Computed values

Compound & Symmetry & Theory & Average volume per atom [A^3/atom] & measured \\
\hline
Cs2Cd3Te4 & Ibam & r2SCAN meta-GGA & 39.6 & volume 37.08 Å³/atom (diffraction) \\